Calculated properties

* MoMg$_{6}$ [Fm$\bar{3}$m]: PET-OMat-S (machine-learned potential) volume 22.0 A^3/atom
* PdS [P63/mmc], +2% biaxial strain in the (0001) plane: PBEsol volume 16.0 A^3/atom; vs observed: unstrained PdS (P42/m): volume = 17.08 Å³/atom (diffraction)
* O1-NiO$_{2}$, +1.6% uniaxial strain along [1-100]: rVV10 (remark: doubtful: it relaxed to a cell whose proportions differ from the given one's by over 8%) volume 10.0 A^3/atom
* In4GaN5 [I-4]: SOGGA11 volume 14.8 A^3/atom
* Mo$_{3}$Hf$_{2}$Ta$_{3}$C$_{8}$ [P2/m]: MACE-MPA-0 (machine-learned potential) volume 11.2 A^3/atom
* Ta5WCr4 [P4/mmm]: PBEsol volume 14.8 A^3/atom
* YbAsO$_{4}$ [I4$_{1}$/amd]: r2SCAN volume 12.5 A^3/atom; vs observed: volume = 12.64 Å³/atom (293 K, diffraction)
* PbSiGe$_{6}$ [I$\bar{4}$]: PBEsol volume 24.4 A^3/atom
* ordered Ga$_{0.5}$Al$_{0.5}$Se$_{0.875}$S$_{0.125}$ [P3m1], at 4.5 GPa: PET-MAD-S 1.6+D3(BJ) (machine-learned potential) volume 21.9 A^3/atom
* In$_{4}$HgTe$_{3}$ [P2/c]: r2SCAN volume 30.1 A^3/atom
* Au$_{4}$Ag$_{4}$Cd [I4/mmm]: MACE-MPA-0 (machine-learned potential) volume 18.3 A^3/atom
* Ta6AlGaP [P-6]: PBEsol volume 16.3 A^3/atom
* Ga$_{7}$P$_{2}$Bi$_{2}$Sb$_{3}$ [R3m], at 8 GPa: optPBE-vdW volume 25.1 A^3/atom
* In4Al2N3As3 [P3m1], at 6 GPa: PET-MAD-S 1.6 (machine-learned potential) volume 18.4 A^3/atom
* Mg2FeH6 [Fm-3m]: WC volume 7.1 A^3/atom; vs observed: volume = 7.38 Å³/atom (diffraction)
* Te [P4$_{1}$]: r2SCAN+D3(BJ) volume 34.9 A^3/atom; vs observed: Te (P3221): volume = 33.77 Å³/atom (diffraction)